Computed values

crystal & space group & system & theory & remark & result & experiment \\
\hline
H3BOF4 & P-1 & at 3 GPa & r2SCAN+D3(BJ) & doubtful: two programs disagree under rVV10 & unit-cell edge length b 5.835 angstrom; maximum first-shell bond length around fluorine 1.594 angstrom; volume strain εV -10.69 % & H3BOF4 (P-1): a = 4.758, b = 6.047, c = 6.352 Å (on the paper's own axes) \\
triclinic AgGaCl3Br & P1 & -1% axial strain in the [100] direction & DFT-HSE06 & doubtful: two programs disagree under PBEsol & unit-cell edge length b 6.107 angstrom & - \\
orthorhombic Ba2CaO3 & Immm & - & DFT-HSE06 & doubtful: two programs disagree under PBEsol & unit-cell edge length b 5.314 angstrom & - \\
CsSeO4 & P-1 & - & DFT-PBEsol & doubtful & unit-cell edge length b 5.971 angstrom & - \\